First-principles data

According to PBEsol+SOC, Ga3Lu (I4/mmm, tetragonal) (remark: doubtful: it includes the strain energy of another functional's geometry) has an enthalpy of formation of -0.46 eV/atom. Experimentally, Ga3Lu (Pm-3m) has a formation enthalpy of -209 kJ/mol (high-temperature direct synthesis calorimetry).
At the PET-OMAD-S+D3(BJ) (machine-learned potential) level, Zr3Pt2S7Se3 (P3m1) shows an enthalpy of formation of -1.13 eV/atom.
According to rev-vdW-DF2, MoNbS6Sn (P3m1, trigonal) has an enthalpy of formation of -0.75 eV/atom.
According to HSE06, CaIn2Ni4Sn (R-3m, rhombohedral) has an enthalpy of formation of -0.18 eV/atom.